Calculated properties

At the PBEsol level, Pd2AuAgZn2 [P-6m2] shows a mean density of states in a window of roughly ±0.2 eV centred on E_F of 0.278 states/eV per atom.

At the PW91 level, RuCr2MoN4 [Pmm2] (on the lattice of NbCr2MoN4) shows a mean density of states in a window of roughly ±0.2 eV centred on E_F of 0.642 states/eV per atom.

At the AM05 level, Co3Cu2 [C2/m] (+1.6% biaxial strain in the (100) plane, other dimensions held) shows a mean density of states in a window of roughly ±0.2 eV centred on E_F of 1.093 states/eV per atom, a spin polarisation in the vicinity of the Fermi level of -69.37 %, a max. atomic spin moment m_s of 1.582 μB, a strain energy of 8.405 meV per atom and a mean in-plane stress (negative in compression) of 7.381 GPa.

At the PBE level, CPb3 [P-4m2] (+2% biaxial strain in the (001) plane) shows a mean density of states in a window of roughly ±0.2 eV centred on E_F of 0.561 states/eV per atom, a mean Fermi velocity ⟨v_F⟩ of 6.405 10⁵ m/s and a mean in-plane stress (negative in compression) of 1.075 GPa.

At the PBEsol level, Zr2HfCN2 [P3m1] (on the lattice of Ti2HfCN2) shows a mean density of states in a window of roughly ±0.2 eV centred on E_F of 0.251 states/eV per atom.

According to r2SCAN, B2 InRh has a mean density of states in a window of roughly ±0.2 eV centred on E_F of 0.525 states/eV per atom and a mean Fermi velocity ⟨v_F⟩ of 4.017 10⁵ m/s.

At the rSCAN level, W2Mo [I4/mmm] shows a mean density of states in a window of roughly ±0.2 eV centred on E_F of 0.476 states/eV per atom and a mean Fermi velocity ⟨v_F⟩ of 7.654 10⁵ m/s.

At the PBEsol level, ZnHg3SeTe3 [P4/mmm] shows a mean density of states in a window of roughly ±0.2 eV centred on E_F of 0.487 states/eV per atom.

At the PBEsol level, Heusler Ni2MnSn [Fm-3m] shows a mean density of states in a window of roughly ±0.2 eV centred on E_F of 0.642 states/eV per atom, a mean Fermi velocity ⟨v_F⟩ of 4.460 10⁵ m/s, a spin polarisation in the vicinity of the Fermi level of -27.18 % and a max. atomic spin moment m_s of 3.437 μB.

At the r2SCAN level, CaF2-type platinum dialuminide shows a mean density of states in a window of roughly ±0.2 eV centred on E_F of 0.375 states/eV per atom and a mean Fermi velocity ⟨v_F⟩ of 10.40 10⁵ m/s.

At the PBEsol level, Ga2Sb2SeSTe4 [Imm2] (remark: doubtful) shows a mean density of states in a window of roughly ±0.2 eV centred on E_F of 0.355 states/eV per atom.

According to WC, CuAl [Pm-3m] has a mean density of states in a window of roughly ±0.2 eV centred on E_F of 0.347 states/eV per atom and a mean Fermi velocity ⟨v_F⟩ of 8.410 10⁵ m/s.

According to AM05, β-iron monoboride [Pnma] (spins ferromagnetic) has a mean density of states in a window of roughly ±0.2 eV centred on E_F of 0.810 states/eV per atom, a spin polarisation in the vicinity of the Fermi level of -78.36 % and a max. atomic spin moment m_s of 1.144 μB. As measured, FeB (Pnma) has an ordered moment of 1.1 μB (for Fe, 4 K, magnetisation).

At the LAK level, Au3CuSn4 [P2/m] (-0.8% biaxial strain in the (010) plane) shows a mean density of states in a window of roughly ±0.2 eV centred on E_F of 0.305 states/eV per atom.

According to PBEsol, AgLu2Ge2 [P4/mbm] has a mean density of states in a window of roughly ±0.2 eV centred on E_F of 0.439 states/eV per atom, a VRH shear modulus G of 55.16 GPa, a modulus of elasticity (Hill average) of 137.6 GPa, an elastic modulus C11 of 141.2 GPa, an elastic modulus C12 of 62.59 GPa and an elastic modulus C13 of 64.43 GPa.

At the PBEsol level, Ag3AlO3 [R32] shows a mean density of states in a window of roughly ±0.2 eV centred on E_F of 0.491 states/eV per atom.

According to PBE+D3(BJ), P2CO5 [Imm2] has a mean density of states in a window of roughly ±0.2 eV centred on E_F of 0.184 states/eV per atom.

According to PBEsol, ordered Hf0.75Ti0.25C [Cmmm] has a mean density of states in a window of roughly ±0.2 eV centred on E_F of 0.144 states/eV per atom.

At the SCAN level, Zr2Ta3C5 [R-3m] shows a mean density of states in a window of roughly ±0.2 eV centred on E_F of 0.252 states/eV per atom.

According to rev-vdW-DF2, Co3Ni2Pd [P-3m1] has a mean density of states in a window of roughly ±0.2 eV centred on E_F of 1.188 states/eV per atom, a spin polarisation in the vicinity of the Fermi level of -70.27 % and a max. atomic spin moment m_s of 1.693 μB.

At the revPBE level, NiCdSn8 [C222] shows a mean density of states in a window of roughly ±0.2 eV centred on E_F of 0.518 states/eV per atom.

According to PBE, Mg2Sn2As3 [R3m] (-1% biaxial strain in the (10-10) plane) has a mean density of states in a window of roughly ±0.2 eV centred on E_F of 0.314 states/eV per atom, a strain energy of 1.095 meV per atom and a mean in-plane stress (negative in compression) of -0.770 GPa.

According to LDA (VWN), tetragonal tungsten disilicide [I4/mmm] has a mean density of states in a window of roughly ±0.2 eV centred on E_F of 0.085 states/eV per atom.

At the LDA level, CdNiO2 [P3m1] (remark: doubtful) shows a mean density of states in a window of roughly ±0.2 eV centred on E_F of 0.606 states/eV per atom.

At the LDA level, an isolated sheet of NbWS2Se2 (+0.75% biaxial strain in its plane) shows a mean density of states in a window of roughly ±0.2 eV centred on E_F of 0.575 states/eV per atom.

According to PBE, C15 MgZn2 has a mean density of states in a window of roughly ±0.2 eV centred on E_F of 0.252 states/eV per atom.

At the LDA level, nickel disilicide [I4/mcm] (+0.8% biaxial strain in the (001) plane) shows a mean density of states in a window of roughly ±0.2 eV centred on E_F of 0.321 states/eV per atom, a strain energy of 1.951 meV per atom and a mean in-plane stress (negative in compression) of 3.098 GPa.

According to PBE, Pt2PdNiSi4 [Pm] (at 10 GPa) has a mean density of states in a window of roughly ±0.2 eV centred on E_F of 0.277 states/eV per atom.

At the PBE level, Ni6SiSe2 [I4mm] shows a mean density of states in a window of roughly ±0.2 eV centred on E_F of 0.559 states/eV per atom.

At the LDA level, AgInCuSn [Pmn21] shows a mean density of states in a window of roughly ±0.2 eV centred on E_F of 0.345 states/eV per atom.

According to PBE, Fe2Co3Ni3 [P-4m2] (-2% biaxial strain in the (001) plane) has a mean density of states in a window of roughly ±0.2 eV centred on E_F of 0.822 states/eV per atom, a spin polarisation in the vicinity of the Fermi level of -58.88 %, a max. atomic spin moment m_s of 2.738 μB, a strain energy of 7.623 meV per atom and a mean in-plane stress (negative in compression) of -5.439 GPa.

At the PBE level, VW2N3 [P-6m2] shows a mean density of states in a window of roughly ±0.2 eV centred on E_F of 0.478 states/eV per atom.